r²SCAN gives KZn4AsP2 (R3m) an E_f of -0.39 eV per atom.

r²SCAN predicts that Ca₂GaGe (Amm2) has a density of 3.64 g cm⁻³, an E_compound − E_competing phases of -7 meV atom⁻¹, an atomization energy per atom of 3.42 eV per atom and a Fermi-level density of states of 0.26 per eV per atom.

r²SCAN gives Hg2GeSe4 (I-4) an electron density-of-states effective mass of 0.11 m₀, an electron effective mass in the lightest direction of 0.11 m₀, a maximum directional electron effective mass of 0.13 m₀, a vertical energy gap from the conduction band edge to the next band up of 1.69 eV, a hole density-of-states effective mass of 1.80 m₀ and a lowest hole effective mass in any crystal direction of 0.71 m₀.

r2SCAN+D4, averaged at 300 K predicts that AlSiCN (P3m1) has an average effective mass of holes of 1.06 m₀.

HSE06 predicts that NaNbO2F2 (P21/c) has a theoretical band gap of 4.98 eV.

r2SCAN+rVV10 gives WMoTe₂ (P6̄) an E_f of -0.14 eV per atom.

linear response in PBEsol gives TiNbC2 (P63/mmc) an electron-phonon coupling constant λ of 0.97.

r²SCAN gives Ir2CoGa (Fm-3m) a maximum local moment m_max of 2.07 μ_B, a saturation magnetization of 0.57 T, an unsigned degree of spin polarisation at E_F of 65 % and a FM stabilisation energy against the most favourable competing order of 57 meV per magnetic atom.

r2SCAN, of the electrons alone predicts that CaPb₃Br₈ (R3̄m) has a birefringence of 0.255 and an index of refraction of 2.035.

rev-vdW-DF2 predicts that ThSe3 (P21/m) has a net spin moment of 0.00 μ_B/atom.

HSE06+D3 gives Bi₂S₂IBr (Pmm2) a theoretical direct gap E_g^dir of 1.88 eV, a density of 6.14 g cm⁻³ and an E_compound − E_competing phases of 79 meV atom⁻¹.

DD-r2SCANH with spin-orbit coupling gives double perovskite Ca₂AlTaO₆ an E_g^dir − E_g (DD-r2SCANH) of 0.09 eV.

r²SCAN gives TaNbB₄ (Pmmm) a current spin polarization P (majority minus minority) of 0.0 %, a minimum directional plasma frequency of 8.15 eV, a max. eigenvalue of the ω_p tensor of 8.59 eV, a resistivity scaling figure of merit ρ_0 × λ of 6.5 10⁻¹⁶ Ω m², a best-axis ρλ product of 6.3 10⁻¹⁶ Ω m² and a resistivity × electron MFP, worst axis of 6.7 10⁻¹⁶ Ω m².

PBE predicts that ZnGeTeO₆ (P312) has a volume of 11.3 Å³ per atom.

r2SCAN+rVV10 predicts that KHgAs (Cmcm) has an E_f of -0.39 eV per atom.

r2SCAN+rVV10 predicts that Li2AgP (C2/c) has a density of 3.59 g cm⁻³ and an atomization energy per atom of 2.98 eV per atom.

r²SCAN gives NaNbN₂ (R3̄m) an E_f of -0.97 eV per atom.

HSE06 gives LaAgSe2 (P21/c) a theoretical direct gap E_g^dir of 1.81 eV.

r²SCAN predicts that ScZrCo4Si4 (P4/mmm) has a density of 6.03 g cm⁻³, an E_compound − E_competing phases of -1 meV atom⁻¹, an atomization energy per atom of 5.46 eV per atom and a Fermi-level density of states of 0.40 per eV per atom.

r2SCAN+rVV10 gives KNaTeO₃ (R3c) an E_f of -1.62 eV per atom.

r²SCAN predicts that ilmenite NaSbO3 (R-3) has a largest principal effective mass of holes of 11.87 m₀, a vertical energy spacing from the valence band edge to the next band below of 0.14 eV, a closest approach in energy of the next band to the lowest conduction band in the vicinity of the CBM of 3.19 eV and a closest approach in energy of the top valence band to the next lower band around the VBM of 0.00 eV.

r2SCAN+D4 gives α-hafnium nitride iodide a density of 7.32 g cm⁻³ and an E_compound − E_competing phases of -123 meV atom⁻¹.

r²SCAN predicts that barium aluminum borate difluoride (P6₃/m) has a density of 4.47 g cm⁻³, an E_compound − E_competing phases of -21 meV atom⁻¹ and an atomization energy per atom of 6.21 eV per atom.

Experiment gives LaTe2 (P4/nmm) a volume of 31.74 Å³/atom (diffraction). r²SCAN predicts that lanthanum ditelluride (P4/nmm) has a volume of 32.3 Å³ per atom.

r²SCAN gives CaMgPd5 (I-4m2) a density of 8.25 g cm⁻³, an atomization energy per atom of 3.99 eV per atom and a Fermi-level density of states of 0.352 per eV per atom.

HSE06 gives Cu₂SiSe₃ (Imm2) a volume of 21.0 Å³ per atom.

DD-r2SCANH with spin-orbit coupling gives BaBiO₂I (Cmcm) a theoretical band gap of 4.55 eV.

r²SCAN predicts that AgPb₂Hg₂O₆ (C2/m) has a volume of 18.5 Å³ per atom.

at 0 K, r2SCAN gives CsSn(CO₃)F (Cm) a maximum r_ij^S of 8.55 pm/V, a clamped n³r along the optimal direction of 41.8 pm/V and a maximum clamped n³r/ε (ε along the applied field) of 5.27 pm/V.

r2SCAN+rVV10 predicts that YAgTe₂ (P4̄2₁m) has a min. optical phonon freq. (Γ point) of 40 cm^-1 and a maximum phonon frequency ω_max of 197 cm^-1.

r2SCAN+rVV10 gives Tl₂IF (R3̄m) an E_f of -1.24 eV per atom.

r2SCAN+rVV10 gives Dy2MgO2Cl4 (P-4m2) an E_f of -3.05 eV per atom.